Simulation summary

Ti2Nb2CN3 (space group Pmmm), -0.5% uniaxial strain along [010] | PBEsol | lattice constant a: 3.058 Å | lattice constant b: 4.291 Å | lattice constant c: 6.142 Å | density: 6.914 g/cm³ | mean distance to the nearest neighbour: 2.142 Å | shortest distance from C to its first shell of neighbours: 2.136 Å
monoclinic Co₂RhRu (space group #12), +2% biaxial strain in the (100) plane, other dimensions held | PBE | density of states within about 0.2 eV of the Fermi level: 1.610 states/eV per atom | mean Fermi velocity: 2.808 10⁵ m/s | spin polarisation near the Fermi level: -16.78 % | largest spin moment on one atom: 1.529 μB | mean in-plane stress, positive in tension: 9.844 GPa
CdHg2Zn2Te5 (space group Imm2) | Stillinger-Weber (force field) | shear modulus (Hill average): 17.60 GPa | Young's modulus (Hill average): 46.89 GPa | Poisson's ratio (Hill average): 0.332 | longitudinal speed of sound in a polycrystal: 3.218 km/s | transverse speed of sound in a polycrystal: 1.614 km/s | elastic Debye temperature: 170.6 K
rock-salt zirconium monocarbide (space group #225), +3% uniaxial strain along [001] | PET-MAD-S 1.6 (machine-learned potential) | volume: 13.4 Å³/atom [measured: unstrained ZrC (Fm-3m): volume 12.98 Å³/atom (298 K, diffraction)]
rhombohedral PtNi (space group #166) | r2SCAN | magnetic moment: 0.56 μB/atom [measured: PtNi (disordered, Fm-3m): saturation moment per atom 0.25 μB (disordered, vibrating sample magnetometer)]
orthorhombic Ga₄P₃As (space group #38) | PBE | hole mass (harmonic mean over directions): 0.212 m_e
trigonal HgCdMgSe₃ (space group #156), +1.6% biaxial strain in the (11-20) plane, other dimensions held | r2SCAN | mean distance to the nearest neighbour: 2.649 Å | shortest distance from Cd to its first shell of neighbours: 2.676 Å | longest distance from Cd to its first shell of neighbours: 2.687 Å
B1 indium(III) arsenide, +0.8% uniaxial strain along [110] | PBEsol | density: 6.953 g/cm³ | mean distance to the nearest neighbour: 2.825 Å | shortest distance from In to its first shell of neighbours: 2.825 Å | longest distance from In to its first shell of neighbours: 2.832 Å | mean transverse strain: -0.266 % [measured: unstrained InAs (F-43m): density 5.66 g/cm³ (300 K)]
tetragonal Ag₂K₂SeTe (space group #99), +2% biaxial strain in the (001) plane, other dimensions held | PBEsol | lowest optical phonon at the zone centre (negative if imaginary): 10.50 cm⁻¹
MoW₂S₄Se₂, two-dimensional (2D) nanosheet, +4% biaxial strain in its plane | PBEsol | mean distance to the nearest neighbour: 2.449 Å | height between the outermost atoms: 3.210 Å | shortest distance from Se to its first shell of neighbours: 2.539 Å | longest distance from Se to its first shell of neighbours: 2.550 Å
monoclinic Zr₃HfSi₃Ge (space group #6) | PET-OMat-S (machine-learned potential) | formation energy: -0.87 eV/atom
BiNiO3 (space group R3c), +4.5% biaxial strain in the (11-20) plane | revPBE | largest spin moment on one atom: 0.705 μB [measured: unstrained BiNiO3 (P-1): ordered moment 1.76 μB (for Ni, 5 K, neutron powder diffraction)]